First-principles data

PBEsol predicts that aluminium antimonide (AlSb) [Cmcm] (-3% uniaxial deformation along [010]) has a lattice parameter a of 5.613 Å, a b of 6.124 Å, a lattice parameter c of 5.271 Å, a ρ of 5.453 g/cm³, an avg. NN distance rNN of 2.788 Å and a shortest Sb–neighbor distance in the first coordination shell of 2.788 Å. In experiments on unstrained AlSb (sphalerite, F-43m), the density is 4.218 g/cm³.
PBEsol predicts that tetragonal magnesium difluoride ((001)-plane biaxial strain: +1%) has a lattice parameter a of 4.672 Å, a lattice parameter c of 3.036 Å, a ρ of 3.123 g/cm³, an avg. NN distance rNN of 1.999 Å, a shortest F–neighbor distance in the first coordination shell of 1.999 Å and a longest F bond length in the first coordination shell of 2.003 Å. As measured, unstrained MgF2 (P42/mnm) has a = 4.625, c = 3.052 Å (diffraction). As measured, unstrained MgF2 (sellaite, rutile type, P42/mnm) has a density of 3.177 g/cm³ (291 K, X-ray diffraction).